At the r2SCAN+rVV10 level, Sc₂SeTe₂ [R-3m, #166] (remark: without LO-TO splitting) shows a highest phonon wavenumber at q = 0 (without LO–TO splitting) of 271 cm-1.

At the r2SCAN level, N₄UW [P4/mmm, #123] ((001) in-plane biaxial strain of +0.5%) shows a cell volume per atom of 11.0 Å^3/atom.

At the r2SCAN level, C₅Si₂Ti₂V [P3m1, #156] shows an elastic stiffness constant C13 of 116.7 GPa, an elastic stiffness constant C33 of 320.4 GPa, an elastic stiffness constant C44 of 41.41 GPa, a largest atomic spin magnetic moment of 0.499 μ_B, a Voigt-Reuss-Hill Poisson ratio ν_VRH of 0.331 and an isotropic aggregate V_P of 8.774 km s⁻¹.

According to PBEsol, Ge₂S₃Sn₄Te₃ [P2/m, #10] (P = 3 GPa) has a cell volume per atom of 24.8 Å^3/atom.

At the LDA level, O₄SiSr₂ [I4/mmm, #139] shows a lowest zone-center optical phonon frequency (negative if imaginary) of 157.4 cm-1.

According to HSE06, CaAg2S2 [P-3m1] (at 5 GPa) has a lowest photon energy hν with α ≥ 10 μm⁻¹ of 3.874 eV, a R(589 nm) of 20.61 %, an optical constant n at 589 nm of 2.660, an optical extinction coefficient at a wavelength of 589 nm of 0.077, an optical constant n at 193 nm of 2.509 and an optical extinction coefficient at a wavelength of 193 nm of 1.565.

According to HSE06, AsCsNaRb [P6₃mc, #186] (P = 2 GPa) (remark: doubtful: two programs disagree under PBEsol) has a harmonic mean of the directional hole effective masses of 1.058 m_0.

At the HSE06 level, CrIr₃ [Pm-3m, #221] (under +1.5% shear between [110] and [001]) shows a calculated band gap of 0.00 eV.

At the r2SCAN level, C₃PTa₄ [R-3m, #166] (in the unit cell of Zr₄C₃P) shows an elastic stiffness constant C33 of 280.3 GPa, an elastic stiffness constant C44 of 60.34 GPa, a Voigt-Reuss-Hill Poisson ratio ν_VRH of 0.259, an isotropic aggregate V_P of 4.535 km s⁻¹, a transverse wave speed c_T in a polycrystalline solid of 2.586 km s⁻¹ and a Debye temperature derived from elastic moduli of 352.0 K.

At the LDA level, Cs2MnF5 [P4/mmm] (+1% biaxial strain in the (001) plane) (remark: not the ground state) shows a cell volume per atom of 19.8 Å^3/atom.

According to SCAN+rVV10, CeOPPt [P4/nmm, #129] (P = 4 GPa) has a DOS near E_F (about ±0.2 eV) of 0.941 states/eV per atom.

At the r2SCAN level, CoNi₂Zn [P4/mmm, #123] shows a cell volume per atom of 11.1 Å^3/atom.

At the GAM level, Ga2AlAs3 [C222] shows an isotropic aggregate V_P of 4.982 km s⁻¹, a transverse wave speed c_T in a polycrystalline solid of 3.033 km s⁻¹ and a Debye temperature derived from elastic moduli of 343.4 K.

At the mBJ level, orthorhombic BeSiN2 [Pna21] shows a calculated band gap of 6.79 eV.

According to PBEsol+DMFT, Fe₅Mn₂Ni [P4mm, #99] has a calculated band gap of 0.00 eV.

At the HSE06 level, FeAg3F7 [Cmmm] (+1.8% shear strain between [100] and [001]) shows a magnetic moment of 0.36 μB/atom.

At the r2SCAN+D3(BJ) level, C₅H₄N₂O₂ [P2₁/m, #11] shows a cell volume per atom of 9.5 Å^3/atom. Measurements on it find a volume of 10.17 Å³/atom (293 K, diffraction).

According to HSEsol, Au [Fm-3m] (-2.4% uniaxial strain along [110]) has a DOS near E_F (about ±0.2 eV) of 0.231 states/eV per atom and a mean carrier speed at the Fermi energy of 16.60 10⁵ m/s.

At the r2SCAN level, AsBiCs₄O₅ [Cm, #8] shows a density of 5.057 g/cm3, a nearest-neighbor distance averaged over all atoms of 2.300 Å, a lattice constant a of 10.55 Å, a b-axis length of 6.954 Å, a c lattice constant of 8.152 Å and a conventional unit cell angle β of 100.5 degrees.

According to r2SCAN, luzonite (AsCu₃S₄) has a lattice constant a of 5.258 Å, a c lattice constant of 10.47 Å, a density of 4.516 g/cm3, a nearest-neighbor distance averaged over all atoms of 2.265 Å, a shortest S–X distance (X in the first shell) of 2.256 Å and a longest S bond length in the first coordination shell of 2.299 Å. Measurements on AsCu3S4 (I-42m) find a = 5.29, c = 10.438 Å (single crystal, single-crystal X-ray diffraction) and a density of 4.4 g/cm³ (luzonite, specific gravity of mineral).

According to r2SCAN, SC16 GaAs [Pa-3] (+2% uniaxial strain along [110]) has a density of 5.628 g/cm3, a nearest-neighbor distance averaged over all atoms of 2.417 Å, a shortest As–X distance (X in the first shell) of 2.413 Å, a longest As bond length in the first coordination shell of 2.546 Å and a mean lateral strain ε_lat of -0.387 %. In experiments on unstrained GaAs (zincblende, F-43m), the density is 5.32 g/cm³ (300 K).

At the PET-MAD-S 1.6 (machine-learned potential) level, Ti2SSe3 [P-1] (remark: doubtful: it includes the strain energy of another functional's geometry) shows a ΔE_f of -1.36 eV/atom.

According to BEEF-vdW, AlLuSe₄Zn [I-4, #82] has a lowest zone-center optical phonon frequency (negative if imaginary) of 61.76 cm-1.

At the PBEsol level, GaMg₃Sn₄ [Pmmm, #47] ((001) in-plane biaxial strain of -0.5%) shows a cell volume per atom of 22.7 Å^3/atom.

According to Stillinger-Weber (force field), ordered Zn₀.₅Hg₀.₅Se [P-4m2, #115] has a lowest zone-center optical phonon frequency (negative if imaginary) of 47.47 cm-1.

At the r2SCAN level, Fe5RuPd4 [Cmmm] shows a magnetic moment of 1.72 μB/atom.

At the GLLB-SC level, ordered K₂PtTe₁.₅Se₀.₅ [Cm, #8] ((100) in-plane biaxial strain of +1.6%) shows a calculated band gap of 1.42 eV.

According to N12, In2Al3P3S3 [Pmm2] has a calculated min. direct gap of 1.588 eV.

According to PBEsol, ordered ScGa₂Al₀.₅In₀.₅O₆ [C2, #5] (under uniaxial strain of +2% in the [100] direction) has a cell volume per atom of 11.4 Å^3/atom.

At the PBEsol level, Ta2VFe3 [R-3m] shows a magnetic moment of 0.35 μB/atom.

According to mBEEF, Si2H4O2SSe [Pc] has a calculated min. direct gap of 3.685 eV.

According to MACE-MPA-0 (machine-learned potential), Ag₂Al₃Pd [P3m1, #156] (remark: without LO-TO splitting) has a highest phonon wavenumber at q = 0 (without LO–TO splitting) of 287 cm-1.